{"formula": "tetragonal CaSrO2", "sg": "P4/mmm, #123", "xc": "DFT (LDA)", "V/N [Å³/atom]": 14.8}
{"formula": "trigonal GaCaSiH", "sg": "P3m1, #156", "experiment": "volume = 17.26 Å³/atom (diffraction)", "xc": "DFT-PBE", "V/N [Å³/atom]": 17.3}
{"formula": "tetragonal Ti2ZrC3", "sg": "I4/mmm, #139", "xc": "DFT (r2SCAN)", "V/N [Å³/atom]": 11.2}
{"formula": "tetragonal Al2GaSbAs2", "sg": "I-4m2, #119", "xc": "DFT-PBE", "V/N [Å³/atom]": 25.9}
{"formula": "LiInO2", "sg": "I41/amd", "case": "-1% biaxial strain in the (001) plane", "xc": "DFT-PBEsol", "V/N [Å³/atom]": 10.9}
{"formula": "hexagonal close-packed Re", "case": "pressure: 10 GPa", "experiment": "Re (P63/mmc) at ambient pressure: volume = 14.71 Å³/atom (diffraction)", "xc": "optB88-vdW", "V/N [Å³/atom]": 14.6}
{"formula": "In2ScN3", "sg": "P-3m1", "xc": "PET-OMAD-S (machine-learned potential)", "V/N [Å³/atom]": 12.1}
{"formula": "trigonal GaBNP", "sg": "P3m1, #156", "case": "(0001) biaxial strain, ε = +2.4%", "xc": "AM05", "V/N [Å³/atom]": 12.2}